Calculated properties

compound; space group; system; method; remark; theoretical band gap [eV]; experimental value
ordered HfIn0.5Ga0.5; P4/mmm, no. 123; -; optB86b-vdW; -; 0.00; -
MgGeN2; R-3m, no. 166; +1% uniaxial strain along [11-20]; GGA-PBEsol; -; 2.30; MgGeN2 (Pna21): band gap = 4.28 eV (film, optical transmittance)
Na2TlInF6; R3, no. 146; +4.5% shear strain between [0001] and [11-20]; CAM-B3LYP; -; 8.11; -
InGa3P3As; R3m; -0.5% biaxial strain in the (0001) plane; LAK; -; 1.16; -
ordered Na2Se0.5S0.5; P4/mmm, no. 123; -; PBEsol+D3(BJ); -; 2.17; -
CdAlAsS; R3m, no. 160; -; HSE06 hybrid DFT; -; 2.15; -
C2SbO3; C2/m, no. 12; -; r²SCAN+D4; -; 2.58; -
Rb2NaCaF6; Fm-3m; at 3 GPa; SCAN+rVV10; doubtful: a missing or small moment may come from starting with too little spin, or none; 0.00; -
ZrNb2AlC2; P63/mmc; -; HSE06 hybrid DFT; -; 0.00; -
LaAsO3; R3m, no. 160; -; DD-RSH-CAM+SOC; -; 6.79; -
PtNiGeSi; Pmm2; at 5 GPa; DFT-LDA; -; 0.00; -
Hf2ZrVN4; P3m1; on the lattice of Hf2ZrTaN4; GGA-PBEsol; -; 0.00; -